Task: estimate the PBEsol result for lanthanum tantalate (#88).
Answer: ε(0) 17.4
Experiment gives LaTaO4 (monoclinic P21/c) a static permittivity of 21.2 (ceramic, 300 K, infrared reflectivity fit).

Task: estimate the r²SCAN result for Mg4 S2 Se1 Te2 Zn1 (#8).
Answer: ε(0) 7.8

Q: What does LDA+U give for Cd1 Mg2 Te4 Zn1 (#115) (under biaxial strain of +2% in the (110) plane)?
A: The ε(0) is 9.7.

Q: What does PBEsol give for scheelite-type zirconium germanate?
A: The ε(0) is 18.9.

Task: estimate the PBEsol result for Ag2 Au1 F6 Na3 (#12).
Answer: ε(0) 5.8

Task: estimate the PBEsol result for sodium hexafluorotantalate (#225).
Answer: ε(0) 3.9

Q: What does r²SCAN give for Al2 Au2 S2 Se1 Te1 (#1)?
A: The ε(0) is 8.8.

Q: What does PBEsol give for In2 La1 O6 Y1 (#31)?
A: The ε(0) is 23.2.

Task: estimate the PBEsol result for H4 La4 S2 Se1 Te1 (#12) (under biaxial strain of +0.75% in the (010) plane).
Answer: ε(0) 15.3

Task: estimate the r²SCAN result for Rb2AuCuSe2 (C2/m) (+1% uniaxial strain along [001]).
Answer: ε(0) 7.3

Task: estimate the r²SCAN result for Ca3 O8 Sn2 Sr1 (#6).
Answer: ε(0) 11.6

Q: What does r²SCAN give for Mo1 O12 Y6 (#148) (ε_[112̄0] = -3%, uniaxial)?
A: The ε(0) is 26.3.

Task: estimate the PBEsol result for MgLiAgTiSe4 (I-4).
Answer: ε(0) 10.7

Task: estimate the r²SCAN+D3(BJ) result for Bi1 Mg2 O6 Sb1 (#148).
Answer: ε(0) 23.4

Q: What does PBEsol give for beta-tellurium trioxide (under biaxial strain of +0.8% in the (101̄0) plane)?
A: The ε(0) is 15.0.

Task: estimate the r²SCAN result for Ba2Cu2O3 (C2/m).
Answer: ε(0) 10.0

Task: estimate the r²SCAN result for Br1 Cl1 O4 Pb2 Sb2 (#38) (+1.6% [001] uniaxial strain, lateral dimensions fixed).
Answer: ε(0) 29.1

Task: estimate the r²SCAN result for Rb2K2SeS (Pmn21) (-0.5% biaxial strain in the (010) plane).
Answer: ε(0) 7.9

Q: What does PBEsol give for SrScAgS3 (Cmcm)?
A: The ε(0) is 26.3.

Q: What does PBEsol give for lead metaniobate (#12)?
A: The ε(0) is 28.6.
Experiment gives PbNb2O6 (tungsten bronze) a static permittivity of 225 (ceramic, 298 K).

Task: estimate the LDA result for LiIrSe2 (P-3m1) (remark: doubtful).
Answer: ε(0) 20.9

Q: What does r²SCAN give for lead zirconate (#11) (at 8 GPa)?
A: The ε(0) is 25.7.
When PbZrO3 (phase not stated) at ambient pressure is measured, the static permittivity is 80 (ceramic, 298 K, small AC field, antiferroelectric).

Task: estimate the r²SCAN result for bixbyite gallium oxide (at 6 GPa).
Answer: ε(0) 11.5
Experimentally, Ga2O3 (C2/m) at ambient pressure has a static permittivity of 10 (approximate).

Task: estimate the r²SCAN+D3(BJ) result for MgCaO2 (R-3m) (-1.6% biaxial strain in the (0001) plane).
Answer: ε(0) 11.5

Q: What does PBEsol give for Zn4InGaO7 (P63/mmc) (+2.4% biaxial strain in the (0001) plane, other dimensions held) (remark: doubtful)?
A: The ε(0) is 12.3.

Q: What does r²SCAN+D3(BJ)-ATM give for In1 O1 P1 Se2 Te1 (#1)?
A: The ε(0) is 9.8.

Q: What does PBEsol give for MgZn4S3Se2 (R3m) (+2.4% uniaxial strain along [1-100])?
A: The ε(0) is 9.2.

Q: What does PBEsol give for Ca2 La1 Nb1 O6 (#146) (at 16 GPa)?
A: The ε(0) is 16.8.
In the lab, Ca2 La1 Nb1 O6 (P21/c) at ambient pressure shows a static permittivity of 23 (ceramic, at microwave frequency).

Task: estimate the r²SCAN result for Ba2 Mg1 P2 (#36).
Answer: ε(0) 16.0

Task: estimate the r²SCAN result for Cs1 F6 Li1 Pt1 (#149) (lattice fixed to that of RbLiPtF₆).
Answer: ε(0) 4.7

Task: estimate the r²SCAN+D3(BJ) result for Ba2 Ga1 O6 Sb1 (#225) (remark: doubtful).
Answer: ε(0) 17.8

Q: What does PBEsol give for Br4 Hg1 Li2 (#121) (at 1 GPa)?
A: The ε(0) is 6.8.